Simulation summary

According to MACE-MPA-0 (machine-learned potential), Li2MgPb (space group P63/mmc) has a volume of 22.7 Å³ per atom. Experimentally, Li2MgPb (Fm-3m) has a volume of 19.49 Å³/atom (diffraction).
At the GFN1-xTB (tight binding) level, MoNbS$_{8}$W$_{2}$ (space group P$\bar{6}$m2, #187) shows an elastic constant C33 of 88.18 GPa and an elastic constant C44 of 7.15 GPa.
At the PBEsol level, Hf2ZrC2N (space group P-3m1) shows a resistivity times mean free path, ρλ (along c) of 25.09 10⁻¹⁶ Ω m².
At the PBE+D3(BJ) level, LiInNCl (space group R3m) shows a volume of 15.4 Å³ per atom.
At the LDA+SOC level, gallium antimonide-I shows a theoretical band gap of 0.00 eV. In experiments on GaSb (F-43m), the band gap is 0.8 eV (80 K, optical absorption edge).
According to GFN1-xTB (tight binding), fluorite-type cobalt disilicide (space group Fm$\bar{3}$m, #225) has a volume of 13.7 Å³ per atom. Measurements on it find a volume of 12.87 Å³/atom (diffraction).
According to LDA, lead zirconate (PbZrO$_{3}$) (space group P4mm, #99) has a hole mass (harmonic mean over directions) of 0.571 m_e.
At the r2SCAN level, chalcopyrite silver gallium sulfide (space group I$\bar{4}$2d, #122) shows an elastic constant C33 of 80.20 GPa, an elastic constant C44 of 23.75 GPa, a Poisson's ratio (Hill average) of 0.366, a longitudinal speed of sound in a polycrystal of 4.540 km/s, a transverse speed of sound in a polycrystal of 2.086 km/s and an elastic Debye temperature of 251.7 K. In the lab, it shows a C33 of 75.1 GPa (chalcopyrite), a C44 of 24.1 GPa (tetragonal, single crystal, 298 K), a Poisson's ratio of 0.37 and a Debye temperature of 255 K.
According to PBEsol, Ge$_{3}$Ni$_{4}$Pt$_{3}$Si (space group P3m1, #156) has a theoretical band gap of 0.00 eV.
According to PBEsol, Cl$_{6}$CuK$_{2}$P (space group Fm$\bar{3}$m, #225) has a longitudinal speed of sound in a polycrystal of 4.731 km/s, a transverse speed of sound in a polycrystal of 2.420 km/s and an elastic Debye temperature of 284.7 K.
At the PBE level, AuO$_{2}$Y (space group P6$_{3}$/mmc, #194) (+3% (0001) biaxial strain, out-of-plane dimension fixed) shows an energy relative to the unstrained cell of 19.09 meV/atom and a mean in-plane stress, positive in tension of 5.925 GPa.
According to HSE06, Al$_{2}$BGaN$_{4}$ (space group P3m1, #156) has a theoretical band gap of 4.64 eV.
According to r2SCAN, Mg$_{5}$O$_{7}$Zn$_{2}$ (space group C2/m, #12) (uniaxially strained by +4.5% along [010], zero transverse strain) has a hole mass (harmonic mean over directions) of 2.157 m_e, an energy relative to the unstrained cell of 14.57 meV/atom and a uniaxial stress, positive in tension of 10.05 GPa.
At the PBE level, lanthanum scandate (LaScO$_{3}$) (space group I4/mcm, #140) shows a hole mass (harmonic mean over directions) of 0.804 m_e.
At the PBE+U level, CaMn$_{2}$O$_{6}$Sr$_{3}$ (space group Cm, #8) shows a lattice constant a of 13.30 Å, a lattice constant b of 3.978 Å, a lattice constant c of 7.051 Å and a β of the conventional cell of 105.4 °.
According to r2SCAN, TaVN (space group P3m1) has a density of states within about 0.2 eV of the Fermi level of 0.484 states/eV per atom and a mean Fermi velocity of 4.683 10⁵ m/s.